Task: estimate the PBEsol result for MnFePt6 (P4/mmm).
Answer: mass per unit volume 18.34 g/cm^3, average nearest-neighbor distance ⟨dNN⟩ 2.727 Å, a 3.871 Å, cell length c 7.739 Å and average of the 12 shortest interatomic distances from the Pt site 2.737 Å

Q: What does PBEsol give for fluorite-type NiSi2 (-1% uniaxial strain along [001])?
A: The mass per unit volume is 4.886 g/cm^3, the average nearest-neighbor distance ⟨dNN⟩ is 2.332 Å, the min. Si–1NN distance is 2.332 Å, the longest Si bond length in the first coordination shell is 2.332 Å and the average transverse strain is 0.416 %.
In the lab, unstrained NiSi2 (C1 (CaF2 type), Fm-3m) shows a density of 4.84 g/cm³.

Q: What does PBEsol give for IrRuGeSi (Pmn2_1)?
A: The mass per unit volume is 11.64 g/cm^3, the average nearest-neighbor distance ⟨dNN⟩ is 2.452 Å, the a is 3.002 Å, the unit-cell parameter b is 5.809 Å, the cell length c is 6.444 Å and the average of the 12 shortest interatomic distances from the Ir site is 2.741 Å.

Q: What does rev-vdW-DF2 give for AlSc3B2N6 (Cm)?
A: The mass per unit volume is 3.023 g/cm^3, the average nearest-neighbor distance ⟨dNN⟩ is 1.712 Å, the a is 13.87 Å, the unit-cell parameter b is 2.929 Å, the cell length c is 8.095 Å and the angle between the a and c axes of the conventional cell is 116.6 deg.

Q: What does PBEsol give for Hf2SrBaO6 (Fm-3m) (+1.6% biaxial strain in the (110) plane)?
A: The mass per unit volume is 7.846 g/cm^3, the average nearest-neighbor distance ⟨dNN⟩ is 2.238 Å, the min. O–1NN distance is 2.069 Å, the longest O bond length in the first coordination shell is 2.096 Å and the ε⊥ (normal to the (110) plane) is -1.069 %.

Task: estimate the PBEsol result for BAlAsSb (R3m).
Answer: mass per unit volume 4.726 g/cm^3, average nearest-neighbor distance ⟨dNN⟩ 2.230 Å, a 3.844 Å, cell length c 19.31 Å and average of the 4 shortest interatomic distances from the B site 2.277 Å

Q: What does PBE give for KI (Pm-3m)?
A: The mass per unit volume is 3.375 g/cm^3, the average nearest-neighbor distance ⟨dNN⟩ is 3.757 Å, the a is 4.339 Å and the average of the 8 shortest interatomic distances from the K site is 3.757 Å.
In the lab, KI (cubic, Fm-3m) shows a density of 3.12 g/cm³ (298 K).

Q: What does PBE+D3(BJ) give for Ti3LiO6 (P-3m1)?
A: The mass per unit volume is 3.835 g/cm^3, the average nearest-neighbor distance ⟨dNN⟩ is 2.005 Å, the a is 2.956 Å, the cell length c is 14.10 Å and the mean distance between the O site and its first-shell neighbors is 2.049 Å.

Task: estimate the PBE result for La4P2Te3 (P-6m2).
Answer: mass per unit volume 5.167 g/cm^3, average nearest-neighbor distance ⟨dNN⟩ 3.121 Å, a 9.430 Å, cell length c 4.174 Å and average of the 4 shortest interatomic distances from the Te site 3.054 Å

Q: What does PBE give for ZnGeSb2 (R3m)?
A: The mass per unit volume is 5.332 g/cm^3, the average nearest-neighbor distance ⟨dNN⟩ is 2.652 Å, the a is 4.395 Å, the cell length c is 21.31 Å and the average of the 4 shortest interatomic distances from the Sb site is 2.692 Å.

Task: estimate the r2SCAN result for Ga2AlP3 (I-4m2).
Answer: mass per unit volume 3.525 g/cm^3, average nearest-neighbor distance ⟨dNN⟩ 2.364 Å, a 3.863 Å, cell length c 16.37 Å and average of the 4 shortest interatomic distances from the P site 2.365 Å

Task: estimate the PBEsol result for CuMgO2 (P4/mmm).
Answer: mass per unit volume 3.525 g/cm^3, average nearest-neighbor distance ⟨dNN⟩ 1.953 Å, a 2.762 Å, cell length c 7.402 Å and average of the 4 shortest interatomic distances from the Mg site 1.953 Å

Q: What does PBE give for cubic CoNdO3 (remark: not the ground state)?
A: The mass per unit volume is 7.643 g/cm^3, the average nearest-neighbor distance ⟨dNN⟩ is 2.054 Å, the a is 3.793 Å and the average of the 6 shortest interatomic distances from the Co site is 1.897 Å.
Measurements on it find a = 3.777 Å (perovskite). Measurements on CoNdO3 (perovskite, Pnma) find a density of 7.738 g/cm³ (from unit-cell volume).

Q: What does PBEsol give for Ga9ScLa2 (P-3m1)?
A: The mass per unit volume is 6.651 g/cm^3, the average nearest-neighbor distance ⟨dNN⟩ is 2.906 Å, the a is 6.051 Å, the cell length c is 7.481 Å and the average of the 12 shortest interatomic distances from the Ga site is 3.039 Å.

Q: What does PBE give for SnZrPb2O6 (Amm2)?
A: The mass per unit volume is 8.146 g/cm^3, the average nearest-neighbor distance ⟨dNN⟩ is 2.123 Å, the a is 8.271 Å, the unit-cell parameter b is 5.909 Å, the cell length c is 6.009 Å and the average of the 5 shortest interatomic distances from the Sn site is 2.081 Å.

Q: What does LDA give for PtFeMn (P3m1)?
A: The mass per unit volume is 14.38 g/cm^3, the average nearest-neighbor distance ⟨dNN⟩ is 2.400 Å, the a is 2.571 Å, the cell length c is 6.173 Å and the average of the 12 shortest interatomic distances from the Pt site is 2.612 Å.

Task: estimate the PBEsol result for zinc-blende CrP.
Answer: mass per unit volume 3.868 g/cm^3, average nearest-neighbor distance ⟨dNN⟩ 2.262 Å, a 5.223 Å and minimum pair distance r_min around Cr sites 2.262 Å
When CrP (Pnma) is measured, the density is 5.49 g/cm³ (X-ray).

Q: What does PBE give for Ti2VSi6 (Fmmm)?
A: The mass per unit volume is 4.187 g/cm^3, the average nearest-neighbor distance ⟨dNN⟩ is 2.603 Å, the a is 4.525 Å, the unit-cell parameter b is 8.126 Å, the cell length c is 13.60 Å and the average of the 10 shortest interatomic distances from the Ti site is 2.663 Å.

Task: estimate the PBE result for Li2AlBZrO6 (R3m) (remark: doubtful).
Answer: mass per unit volume 2.797 g/cm^3, a 5.488 Å, cell length c 16.31 Å and mean distance between the Li site and its first-shell neighbors 2.740 Å

Task: estimate the PBEsol result for Ge3As4 (I-43d) (-1.6% biaxial strain in the (001) plane).
Answer: mass per unit volume 5.569 g/cm^3, average nearest-neighbor distance ⟨dNN⟩ 2.477 Å, min. Ge–1NN distance 2.476 Å, longest Ge bond length in the first coordination shell 2.481 Å and ε⊥ (normal to the (001) plane) 3.124 %

Task: estimate the PBEsol result for CuCoMn2Ge2 (P-6m2).
Answer: mass per unit volume 8.578 g/cm^3, average nearest-neighbor distance ⟨dNN⟩ 2.403 Å, a 4.045 Å, cell length c 5.160 Å and average of the 11 shortest interatomic distances from the Cu site 2.567 Å

Q: What does PBE give for CuSnCd2O4 (P4mm)?
A: The mass per unit volume is 6.582 g/cm^3, the average nearest-neighbor distance ⟨dNN⟩ is 2.130 Å, the a is 3.911 Å, the cell length c is 7.769 Å and the average of the 4 shortest interatomic distances from the Cu site is 1.964 Å.

Task: estimate the PBE result for PdZrP2 (P4/nmm).
Answer: mass per unit volume 6.699 g/cm^3, average nearest-neighbor distance ⟨dNN⟩ 2.606 Å, a 3.739 Å, cell length c 9.206 Å and average of the 8 shortest interatomic distances from the Pd site 2.578 Å

Task: estimate the PBE+D3(BJ) result for AlB3As4 (Imm2).
Answer: mass per unit volume 3.902 g/cm^3, average nearest-neighbor distance ⟨dNN⟩ 2.012 Å, a 3.517 Å, unit-cell parameter b 13.87 Å, cell length c 6.266 Å and mean distance between the As site and its first-shell neighbors 2.014 Å

Task: estimate the PBEsol result for ZrO2 (Pbca).
Answer: mass per unit volume 5.171 g/cm^3, average nearest-neighbor distance ⟨dNN⟩ 2.051 Å, a 5.526 Å, unit-cell parameter b 9.952 Å, cell length c 5.756 Å and average of the 6 shortest interatomic distances from the Zr site 2.096 Å
Experiment gives it a = 10.086, b = 5.261, c = 5.091 Å (powder, time-of-flight neutron diffraction, on the paper's own axes). Experiment gives ZrO2 (phase not stated) a density of 5.76 g/cm³.

Task: estimate the r2SCAN result for HgCsIBr2 (P4/mmm).
Answer: mass per unit volume 5.414 g/cm^3, average nearest-neighbor distance ⟨dNN⟩ 3.097 Å, a 5.682 Å, cell length c 5.893 Å and average of the 6 shortest interatomic distances from the Hg site 2.876 Å

Task: estimate the PBEsol result for TiB12C2 (R-3m).
Answer: mass per unit volume 2.936 g/cm^3, average nearest-neighbor distance ⟨dNN⟩ 1.668 Å and a 5.551 Å

Task: estimate the PBE result for Ba2ZrTiO6 (Amm2).
Answer: mass per unit volume 5.986 g/cm^3, average nearest-neighbor distance ⟨dNN⟩ 2.203 Å, a 4.160 Å, unit-cell parameter b 8.245 Å, cell length c 8.245 Å and average of the 8 shortest interatomic distances from the Ba site 2.920 Å

Task: estimate the PBEsol result for TaLiO3 (Cmcm).
Answer: mass per unit volume 5.648 g/cm^3, average nearest-neighbor distance ⟨dNN⟩ 1.895 Å, a 6.577 Å, unit-cell parameter b 7.509 Å, cell length c 5.617 Å and minimum pair distance r_min around Ta sites 1.783 Å
When TaLiO3 (trigonal, R3c) is measured, the density is 7.45 g/cm³ (single crystal, 298 K).

Task: estimate the PBEsol result for AgPtZr2 (P4/mmm).
Answer: mass per unit volume 10.70 g/cm^3, average nearest-neighbor distance ⟨dNN⟩ 2.881 Å, a 3.341 Å, cell length c 6.747 Å and average of the 8 shortest interatomic distances from the Ag site 2.949 Å

Task: estimate the PBE result for cubic GeTe (Fm-3m).
Answer: mass per unit volume 6.164 g/cm^3, average nearest-neighbor distance ⟨dNN⟩ 2.999 Å, a 5.998 Å and average of the 6 shortest interatomic distances from the Ge site 2.999 Å
As measured, it has a density of 6.14 g/cm³ (halite) and a = 6.02 Å (cubic).

Q: What does r2SCAN give for W2HfN3 (P2/m)?
A: The mass per unit volume is 15.33 g/cm^3, the average nearest-neighbor distance ⟨dNN⟩ is 2.170 Å, the a is 5.113 Å, the unit-cell parameter b is 2.970 Å, the cell length c is 8.393 Å and the angle between the a and c axes of the conventional cell is 91.11 deg.